DFT results

According to DFT (PBEsol), AlGa3N3P in Cm, #8 has a lowest optical phonon at the zone centre (negative if imaginary) of 99.12 cm⁻¹.

At the WC level, BrCa4ClP2 in P2/m, #10 shows a hole mass (harmonic mean over directions) of 0.699 m_e.

At the DFT (PBEsol) level, RhAg4 in I4/m (+2.4% uniaxial strain along [001]) shows a lowest optical phonon at the zone centre (negative if imaginary) of 114.8 cm⁻¹.

At the HSE06+D3(BJ) level, 1T-hafnium diselenide shows a calculated smallest direct gap of 2.242 eV. In the lab, it shows a smallest direct gap of 2.02 eV (1T, reflectivity).

According to r2SCAN meta-GGA, Mg3STe2 in Imm2, #44 has a static dielectric constant of 7.2.

According to HSE06 hybrid DFT, Re4ScTi in F-43m, #216 has a density of states within about 0.4 eV of the Fermi level of 0.674 states/eV per atom.

According to r2SCAN meta-GGA, B2NP in P-4m2, #115 (+2% biaxial strain in the (001) plane) has an energy relative to the unstrained cell of 10.51 meV/atom and a mean in-plane stress, positive in tension of 9.625 GPa.

According to r²SCAN+SOC, In2ZrF6 in C2/m (+2% uniaxial strain along [100]) has a calculated smallest direct gap of 3.337 eV.

According to MACE-MPA-0+D3(BJ) (machine-learned potential), IO6RhSr in P312, #149 (remark: without LO-TO splitting) has a highest zone-center phonon of 606 cm⁻¹.

At the BEEF-vdW level, N2SrTa in R-3m, #166 shows a volume of 13.5 Å³ per atom.

According to r²SCAN+SOC, Al2Ru3Ta in P4/mmm, #123 (on the lattice of TaRu3In2) has a calculated band gap of 0.00 eV.

At the DFT (PBEsol) level, AsCaSc in P4/nmm, #129 (remark: without LO-TO splitting) shows a highest zone-center phonon of 267 cm⁻¹.

At the PET-OMat-S (machine-learned potential) level, Ge3HfO8 in Cmmm, #65 shows a volume of 10.5 Å³ per atom.

At the PET-MAD-S 1.6 (machine-learned potential) level, Rh2PdSn in I4/mmm shows a formation energy of -0.31 eV per atom.

According to DFT (PBEsol), RuPdNi2Si8 in P4/mmm has a bulk modulus of 165 GPa.

At the r2SCAN meta-GGA level, ScTiSi in P4/nmm shows a density of states within about 0.2 eV of the Fermi level of 0.759 states/eV per atom, a Drude plasma energy (mean over directions) of 2.652 eV, a Drude plasma energy (in the basal plane) of 2.985 eV, a Drude plasma energy (along c) of 1.813 eV, a resistivity times mean free path, ρλ (mean over directions) of 20.26 10⁻¹⁶ Ω m² and a resistivity times mean free path, ρλ (in the basal plane) of 16.10 10⁻¹⁶ Ω m².

At the DFT (PBEsol) level, LiYRhSb in F-43m shows a formation energy of -0.87 eV per atom.

According to r2SCAN meta-GGA, AcKSe2 in R-3m, #166 (-2% biaxial strain in the (0001) plane) (remark: without LO-TO splitting) has a highest zone-center phonon of 154 cm⁻¹.

At the HISS level, chalcopyrite magnesium silicon nitride shows a calculated smallest direct gap of 5.674 eV. In the lab, MgSiN2 (Pna21) shows a smallest direct gap of 6.35 eV (film, optical transmittance).

According to HSE06+D3(BJ), Se3TeVW in P3m1, #156 (on the lattice of NbWSe3Te) has a calculated band gap of 0.36 eV.

At the HSE06 hybrid DFT level, CaAuAs in P-6m2 shows a calculated band gap of 0.00 eV.

At the OFR2 level, CO3Rb in R-3c, #167 (-3.6% biaxial strain in the (11-20) plane, other dimensions held) (remark: doubtful: the average over energy may be far from the value at the Fermi level itself, and can even change the other way) shows a density of states within about 0.2 eV of the Fermi level of 1.092 states/eV per atom.

According to MS-PBEl, Ti2CAs in P63/mmc has a density of states within about 0.2 eV of the Fermi level of 0.587 states/eV per atom.

According to PET-OMAD-S (machine-learned potential), Au2BaS2Se2Sn in C2, #5 has a lowest optical phonon at the zone centre (negative if imaginary) of 36.62 cm⁻¹.